With DFT-PBEsol, we obtain for AuVS2 (R-3m) a bulk modulus B of 116 GPa.

With DFT-PBEsol, we obtain for Ba4Sb3AsO14 (C2/m) an isotropic aggregate VS of 3.376 km/s and a Debye temperature from elastic wave velocities of 460.8 K.

With MS2, we obtain for NbRhSi (F-43m) a computed band gap of 0.64 eV.

With DFT-PBEsol, we obtain for ordered BaS0.25Se0.75 (P4/mmm) a min. optical phonon freq. at Γ (imag. as negative) of 38.65 cm-1, an average high-frequency dielectric constant of 5.371, a κl,avg (300 K) of 4.796 W m-1 K-1, a phonon thermal conductivity perpendicular to the c-axis at 300 K of 5.156 W m-1 K-1, a c-axis κ_lat at 300 K of 4.077 W m-1 K-1 and a directionally averaged lattice thermal conductivity at 300 K without isotope scattering of 4.849 W m-1 K-1.

Calculations on tetragonal PbTiO3 (P4mm) (+2% biaxial strain in the (110) plane, other dimensions held) with evGW0@r²SCAN yield a computed band gap of 3.56 eV.

With DFT (r2SCAN), we obtain for CsIrTe2 (R-3m) (+0.75% uniaxial strain along [0001]) an average volume per atom of 31.1 A^3/atom.

Calculations on RbK2ScCl6 (R-3) (+0.5% uniaxial strain along [11-20]) with DD-PBE0 yield a computed minimum direct band gap of 8.241 eV.

Calculations on bcc Mo (+1.6% biaxial strain in the (110) plane) with TASK yield a computed band gap of 0.00 eV. Experiment gives unstrained Mo (Im-3m) a band gap of 0 eV (a metal, no gap).

With r²SCAN+D3(BJ)-ATM, we obtain for zircon-type ScVO4 (I41/amd) (remark: without LO-TO splitting) an ω_max(Γ) of 944 cm-1. As measured, it has a highest zone-centre phonon of 914.2 cm⁻¹ (powder, Raman).

With SOGGA, we obtain for MoTaNbC3 (P4mm) a formation energy of -0.41 eV atom⁻¹.

With HISS, we obtain for Pd2PtSn (P4/mmm) (-4.5% biaxial strain in the (001) plane) a density of electronic states g(E) within roughly 0.2 eV on either side of the Fermi level of 0.164 states/eV per atom, a ⟨vF⟩ of 4.190 10⁵ m/s, a strain energy per atom of 65.94 meV atom⁻¹ and a ⟨σ∥⟩ (tension positive) of -16.30 GPa.

Calculations on Ir4SeS3F4 (R3m) with rVV10 yield an average volume per atom of 16.8 A^3/atom.

Calculations on Mg2Cd (C2/c) with DFT (LDA) yield an average volume per atom of 20.1 A^3/atom.

Calculations on ZrSn2S2Se4 (P3m1) with rVV10 yield a min. optical phonon freq. at Γ (imag. as negative) of 19.81 cm-1.

With DFT-PBEsol, we obtain for CdZn6Te7 (R3m) (remark: without LO-TO splitting) an ω_max(Γ) of 200 cm-1.

With DFT (r2SCAN), we obtain for CsCdTlCl6 (P312) (+0.75% biaxial strain in the (0001) plane) a cell length a of 6.856 angstrom, a length of lattice vector c of 7.763 angstrom, a crystal density of 3.481 g/cm3, an average nearest-neighbor distance of 2.718 angstrom, a smallest first-neighbour distance of cesium of 3.497 angstrom and a longest center-to-vertex distance in the Cs coordination polyhedron of 3.497 angstrom.